DFT results

InGaZnO4 (IGZO) (R3m), +2.4% (0001) biaxial strain by PET-OMAD-S (machine-learned potential) => V/N 12.0 Å3/atom
ordered CdSe0.5Te0.5 (P3m1) by Stillinger-Weber (force field) => V/N 30.7 Å3/atom
VCa2Si2O8 (P4bm) by r2SCAN meta-GGA => total magnetic moment per atom 0.08 μB/atom
PtPdNi2 (R3m) by DFT (PBEsol) => average DOS within approximately ±0.2 eV of the Fermi level 1.587 states/eV per atom, mean Fermi velocity ⟨vF⟩ 2.693 10⁵ m/s, spin polarization near EF -67.75 %, maximum atom-resolved spin moment 0.855 Bohr magnetons
GeSi2C2Sn (P3m1) by DFT (PBEsol) => average DOS within approximately ±0.4 eV of the Fermi level 0.133 states/eV per atom
PdSe (palladium(II) selenide) (P6_3/mmc) by SevenNet-l3i5 (machine-learned potential) => V/N 19.0 Å3/atom [lab value: PdSe (P42/mbc): volume 19.50 Å³/atom (153 K, diffraction)]
ZrTa2TiSi4 (zirconium tantalum titanium silicide) (Pmm2), -0.75% strain applied along the [010] axis by DFT (PBE) => longest Zr bond length in the first coordination shell 3.057 Å, ⟨ε⊥⟩ 0.273 %
Sn3PtS8 (tin platinum sulfide) (P-3m1) by DFT-LDA => effective mass of electrons 0.49 m_0